Computed values

At the HSE06 hybrid DFT level, SnI₂ (space group P-3m1) shows a calculated least direct gap of 2.33 eV. When SnI2 (layered 2H-PbI2 type (1T) monolayer, P-3m1) is measured, the band gap is 2.9 eV (monolayer, film, scanning tunnelling spectroscopy).
At the HSE06 hybrid DFT level, elpasolite BiNaRb₂F₆ shows a calculated least direct gap of 6.50 eV.
According to HSE06 hybrid DFT, Nb₃Sb₂Se₅ (space group I-43m) has a calculated least direct gap of 1.49 eV, a calculated band gap with spin-orbit coupling of 1.31 eV, a density of 7.53 g/cm³ and an energy above competing phases of 125 meV/atom.
According to HSE06 hybrid DFT, MnLiSb (space group F-43m) has a calculated least direct gap of 1.49 eV.